First-principles data

* Cu2ZnSnS4 (I-42m), Bi substituting for Cu, 1 in 10: DFT (r2SCAN) lattice constant a 5.495 Å, lattice constant c 11.00 Å, mean distance from the doped site to its 4 nearest neighbours 2.700 Å, change in volume per atom 4.792 %
* WFe₂Ni (I4̄m2): DFT (r2SCAN) lattice constant a 3.702 Å, lattice constant c 7.054 Å, density 12.17 g/cm³, mean distance to the nearest neighbour 2.556 Å, shortest distance between two atoms 2.556 Å
* IrRh₆Zn (P4/mmm): DFT (r2SCAN) lattice constant a 3.801 Å, lattice constant c 7.613 Å
* TaIr2 (Pnma), Ti substituting for Ta, 1 in 8: DFT (r2SCAN) lattice constant a 5.540 Å, lattice constant b 3.943 Å, lattice constant c 8.348 Å, mean distance from the doped site to its 12 nearest neighbours 2.789 Å, change in volume per atom -0.606 %
* MgBe2Te3 (Cc): DFT (r2SCAN) lattice constant a 7.246 Å, lattice constant b 12.65 Å, lattice constant c 7.182 Å
* ordered MoS₀.₅SeTe₀.₅ (Cm), antimony substituting for tellurium (site 2 of 2), substitution level 1/4: r²SCAN+D3(BJ) lattice constant a 27.06 Å, lattice constant b 3.308 Å, lattice constant c 5.757 Å, mean distance from the doped site to its 3 nearest neighbours 2.761 Å, change in volume per atom -0.838 %
* LaPtCu4 (F-43m), Zn substituting for Pt, 1 in 4: DFT (r2SCAN) lattice constant a 7.171 Å, mean distance from the doped site to its 16 nearest neighbours 3.003 Å, change in volume per atom 0.500 %
* Hf₄Ti₄C₅ (R3m), molybdenum substituting for titanium (3-fold site), Mo doping level: 25%: DFT (r2SCAN) lattice constant a 6.325 Å, lattice constant c 15.44 Å, mean distance from the doped site to its 3 nearest neighbours 2.112 Å, change in volume per atom -1.095 %
* NaScP2S6 (Fdd2), I substituting for S (site 2 of 3), 1 in 24: hybrid DFT (HSE06) lattice constant a 8.283 Å, lattice constant b 11.52 Å, lattice constant c 22.04 Å, change in volume per atom 1.151 %
* ZrMo4, (100) film, about 7 Å thick ({210} on the underlying cubic axes): DFT-PBEsol lattice constant a 3.172 Å, lattice constant b 7.163 Å, mean distance to the nearest neighbour 2.615 Å, height between the outermost atoms 5.707 Å
* Sr₃Bi₂S₄Te₂ (R3̄m), barium substituting for strontium (site 2 of 2), substitution level 1/9: r²SCAN+D3(BJ) lattice constant a 4.276 Å, lattice constant c 61.98 Å, mean distance from the doped site to its 6 nearest neighbours 3.105 Å, change in volume per atom 1.063 %
* Ga₅Al₃N₇P (P3m1), iron substituting for gallium (site 2 of 5), Fe doping level: 6.67%: DFT (r2SCAN) lattice constant a 3.225 Å, lattice constant c 21.31 Å, mean distance from the doped site to its 4 nearest neighbours 2.025 Å, change in volume per atom -0.285 %
* TaPd₂Cu (P4/mmm): DFT (r2SCAN) lattice constant a 2.850 Å, lattice constant c 7.256 Å, density 12.88 g/cm³, mean distance to the nearest neighbour 2.674 Å, mean distance from Pd to its 12 nearest neighbours 2.759 Å
* Mn₄Co₅Pd (P4/mmm): DFT-PBEsol lattice constant a 2.799 Å, lattice constant c 14.47 Å, density 9.096 g/cm³, mean distance to the nearest neighbour 2.420 Å, mean distance from Pd to its 8 nearest neighbours 2.616 Å
* ZrTi₅C₆ (C2/m), nitrogen substituting for carbon (site 1 of 2), substitution level 1/18: DFT (r2SCAN) lattice constant a 5.380 Å, lattice constant b 9.331 Å, lattice constant c 5.378 Å, mean distance from the doped site to its 6 nearest neighbours 2.199 Å, change in volume per atom -0.377 %
* CaCuSb (P63/mmc): DFT (r2SCAN) lattice constant a 4.437 Å, lattice constant c 8.251 Å, density 5.320 g/cm³, mean distance to the nearest neighbour 2.804 Å, shortest distance between two atoms 2.562 Å [experiment: a = 4.451, c = 8.146 Å (diffraction)]
* CoNi₃Al₄ (Pmmm), tin substituting for aluminum (next to 4 Co and 4 Ni), substitution level 1/16: DFT-PBEsol lattice constant a 2.853 Å, lattice constant b 4.074 Å, lattice constant c 8.154 Å, mean distance from the doped site to its 8 nearest neighbours 2.538 Å, change in volume per atom 2.021 %
* MgS (P4₂/mnm): hybrid DFT (HSE06) lattice constant a 6.828 Å, lattice constant c 4.054 Å
* VCr₃ (Cmcm): DFT (r2SCAN) lattice constant a 5.721 Å, lattice constant b 8.090 Å, lattice constant c 4.050 Å, density 7.333 g/cm³, mean distance to the nearest neighbour 2.470 Å, shortest distance between two atoms 2.470 Å
* TiV₃O₈ (Pm): DFT (r2SCAN) lattice constant a 5.756 Å, lattice constant b 3.671 Å, lattice constant c 8.903 Å
* ε-InSe, tin substituting for selenium (site 1 of 2), substitution level 1/16: r²SCAN+D3(BJ) lattice constant a 4.045 Å, lattice constant c 16.83 Å, mean distance from the doped site to its 3 nearest neighbours 2.841 Å, change in volume per atom 0.817 %
* LaTaO₄ (I4₁/a): DFT (r2SCAN) lattice constant a 5.410 Å, lattice constant c 11.59 Å, density 7.516 g/cm³, mean distance to the nearest neighbour 1.980 Å, shortest distance between two atoms 1.875 Å
* Y3Bi2S (P-3m1): DFT (r2SCAN) lattice constant a 4.279 Å, lattice constant c 10.54 Å, density 7.123 g/cm³, mean distance to the nearest neighbour 2.998 Å, shortest distance between two atoms 2.886 Å
* AlB₂P₃ (P3m1), selenium substituting for phosphorus (site 4 of 6), substitution level 1/18: DFT (r2SCAN) lattice constant a 3.380 Å, lattice constant c 17.48 Å, mean distance from the doped site to its nearest neighbour 2.138 Å, change in volume per atom 0.252 %
* cubic Laves phase TiCo₂, germanium substituting for titanium, substitution level 1/8: DFT (r2SCAN) lattice constant a 6.676 Å, change in volume per atom 4.515 %
* Mo₂BC (Cmcm), phosphorus substituting for carbon, substitution level 1/8: DFT (r2SCAN) lattice constant a 3.142 Å, lattice constant b 17.50 Å, lattice constant c 3.100 Å, mean distance from the doped site to its 6 nearest neighbours 2.368 Å, change in volume per atom 3.085 %
* GeSi₃C₃Sn (P1), nitrogen substituting for carbon (site 6 of 6), substitution level 1/12: DFT (r2SCAN) lattice constant a 3.225 Å, lattice constant b 6.112 Å, lattice constant c 11.97 Å, change in volume per atom 1.080 %
* PbGe₃ (P4̄m2): DFT-PBEsol lattice constant a 4.220 Å, lattice constant c 6.056 Å
* NiO₂, nitrogen substituting for oxygen in a sheet, substitution level 1/24: DFT (r2SCAN) lattice constant a 2.781 Å, height between the outermost atoms 1.896 Å, mean distance from the doped site to its 3 nearest neighbours 1.814 Å, change in area per atom 0.513 %
* BaCuGa₂ (Cmcm): DFT-PBEsol lattice constant a 4.105 Å, lattice constant b 12.10 Å, lattice constant c 7.094 Å, density 6.412 g/cm³, mean distance to the nearest neighbour 2.683 Å, shortest distance between two atoms 2.472 Å
* BaSr2Mn2Si4O14 (C2): DFT (r2SCAN) lattice constant a 14.66 Å, lattice constant b 7.789 Å, lattice constant c 5.165 Å, density 4.280 g/cm³, mean distance to the nearest neighbour 1.781 Å, β of the conventional cell 93.43 ° [experiment: a = 14.59, b = 7.769, c = 5.141 Å (diffraction structure determination, on the paper's own axes)]
* NbAs (I4₁md): DFT (r2SCAN) lattice constant a 3.459 Å, lattice constant c 11.76 Å [experiment: a = 3.452, c = 11.68 Å (NbAs type)]